First-principles data

According to HSE06+BSE, lanthanum yttrium oxide [P6̄m2, No. 187] has a refractive index n at 589 nm with electron-hole interaction of 1.931.
At the LDA+U level, RbFeO₆I [P312, No. 149] (under 5 GPa pressure) (remark: doubtful: it relaxed to a cell whose proportions differ from the given one's by over 8%) shows a maximum site-projected spin moment of 3.567 μB.
At the TM level, AlGaS₂Te [Pmm2, No. 25] (+3% [100]/[001] shear strain) shows a hole effective mass (harmonic mean over directions) of 2.038 mₑ.
At the r²SCAN+SOC level, NbWMoSe₆ [P3m1, No. 156] (lattice fixed to that of NbWMoS₆) shows a calculated band gap of 0.00 eV.
At the HLE17 level, Zn₃SeTe₂ [C222, No. 21] ((001) biaxial strain, ε = -1.5%) shows a hole effective mass (harmonic mean over directions) of 0.466 mₑ.
According to MACE-MPA-0 (machine-learned potential), FePt4AgGa2 [P4/mmm] (remark: not the ground state) has an elastic stiffness c44 of 52.47 GPa, a Poisson's ratio (Hill) of 0.383, a polycrystalline longitudinal elastic wave velocity vl of 3.904 km/s, a transverse sound velocity vt of the polycrystalline aggregate of 1.703 km/s and a Debye temperature from elastic constants of 231.1 K.
At the SevenNet-l3i5 (machine-learned potential) level, TiCoCu [I4mm] (at 2.5 GPa) shows an atomic volume of 12.5 Å³/atom.
According to r2SCAN, Ca2IrGaO6 [C2/m] (+1.5% biaxial strain in the (010) plane, other dimensions held) has an average DOS within approximately ±0.2 eV of the Fermi level of 0.384 states/eV per atom, a DOS spin polarization near EF of -98.42 %, a maximum site-projected spin moment of 1.116 μB, a strain energy Es of 6.447 meV per atom and a mean in-plane stress (negative in compression) of 6.219 GPa.
According to mBJ, magnesium boron nitride [P4/mmm, No. 123] has an onset of the high-absorption region (α ≥ 10/μm) of 4.410 eV, a reflectivity at 589 nm of 11.96 %, an index of refraction at 589 nm of 2.057, an extinction coefficient κ (λ = 589 nm) of 0.038, an index of refraction at 193 nm of 2.305 and an extinction coefficient κ (λ = 193 nm) of 0.481.
According to SevenNet-0 (machine-learned potential), MnAlGe [I4mm] has an atomic volume of 13.4 Å³/atom. In the lab, MnAlGe (P4/nmm) shows a volume of 15.15 Å³/atom (diffraction).
According to HISS, Zn₂SnSiO₆ [R3, No. 146] has a calculated direct band gap of 5.481 eV, a hole effective mass (harmonic mean over directions) of 2.619 mₑ, a polycrystalline shear modulus in the Voigt-Reuss-Hill approximation of 121.4 GPa, a Young's modulus (Voigt–Reuss–Hill average) of 314.1 GPa, an elastic stiffness c11 of 467.4 GPa and an elastic stiffness c12 of 195.7 GPa.
According to HSE06+D3(BJ), Ta₂Se [P4/nmm, No. 129] ((001) biaxial strain, ε = -3%) has an average DOS within approximately ±0.2 eV of the Fermi level of 0.407 states/eV per atom, a strain energy Es of 45.40 meV per atom and a mean in-plane stress (negative in compression) of -14.87 GPa.
At the evGW0@r²SCAN level, Hf2PtS2Se4 [Cm] (+2% uniaxial strain along [001], other dimensions held) shows a calculated direct band gap of 1.898 eV.
At the HSE12 level, AuPd₂CuSn₂ [P3m1, No. 156] shows a calculated band gap of 0.00 eV.
At the WC level, WCo₂ [Fd3̄m, No. 227] (spin polarisation off) shows an average DOS within approximately ±0.2 eV of the Fermi level of 1.637 states/eV per atom.
At the r2SCAN level, PbNb₆S₁₆ [Amm2, No. 38] (under 2 GPa pressure) shows an average DOS within approximately ±0.4 eV of the Fermi level of 0.266 states/eV per atom.
According to BEEF-vdW, LaCuInGa₂ [Imm2, No. 44] has an average DOS within approximately ±0.2 eV of the Fermi level of 0.348 states/eV per atom.
At the LDA+SOC level, ZrNbSe₂Te₂ [P3̄m1, No. 164] shows an average DOS within approximately ±0.2 eV of the Fermi level of 0.706 states/eV per atom.
At the PBEsol+DMFT level, Fe₄CoAl₂ [R3̄m, No. 166] shows a maximum long-time d-shell magnetic moment in the paramagnetic phase of 1.848 μB and a largest unscreened (instantaneous) d-shell local moment of 2.346 μB.
At the HISS level, Fe₃CoPdCu [P3m1, No. 156] shows an average DOS within approximately ±0.2 eV of the Fermi level of 0.343 states/eV per atom, a DOS spin polarization near EF of -39.73 % and a maximum site-projected spin moment of 3.272 μB.
At the DD-r²SCANH level, CrSiO₃ [Pmma, No. 51] (remark: not the ground state) shows a calculated band gap of 4.45 eV.
According to M06, inverse perovskite Ba₃GeO [Pnma, No. 62] (+3.6% [001]/[100] shear strain) has a calculated direct band gap of 1.108 eV. Experiment gives Ba3GeO (Pnma) an optical gap of 0.58 eV (at an unstated temperature, by diffuse reflectance, on a polycrystal).
According to DD-r²SCANH, Ga₄B₃As₇ [R3, No. 146] has a calculated direct band gap of 2.518 eV.
According to BEEF-vdW, CaMgSb [I4/mmm, No. 139] has an average DOS within approximately ±0.2 eV of the Fermi level of 0.232 states/eV per atom.